We ran r²SCAN on α′-Ga<sub>2</sub>S<sub>3</sub> (Cc) (remark: without LO-TO splitting) and found that its maximum zone-center phonon frequency (no LO-TO splitting) is 405 cm-1. In the lab, Ga2S3 (Cc) shows a highest zone-centre phonon of 411 cm⁻¹ (powder, infrared spectroscopy).